| Formula | Space group | Case | Theory | Mean atomic volume [Å³/atom] | experiment |
|---|---|---|---|---|---|
| Ru2PtAl3 | P4/mmm | at 5 GPa | PBEsol | 13.2 | - |
| ZrSn2SSe5 | P3m1 | - | rev-vdW-DF2 | 25.5 | - |
| Cu2TiTe3 | P21/m | - | HSE06+D3(BJ) | 22.1 | Cu2TiTe3 (C2/m): volume 23.34 Å³/atom (diffraction) |
| MoFe8 | I4/mmm | - | PET-OMat-S (machine-learned potential) | 11.1 | - |
| RuAlO3 | R-3 | - | PBEsol | 9.5 | - |
| Mg4Pt2GaPb | P-6m2 | - | MACE-MPA-0 (machine-learned potential) | 19.6 | - |
| Au2CdZn | P4/mmm | started as P4/mmm | r2SCAN | 17.2 | - |
| C6Cl4O2 | P21/c | - | HSE06+D3(BJ) | 17.0 | volume 16.71 Å³/atom (123 K, diffraction) |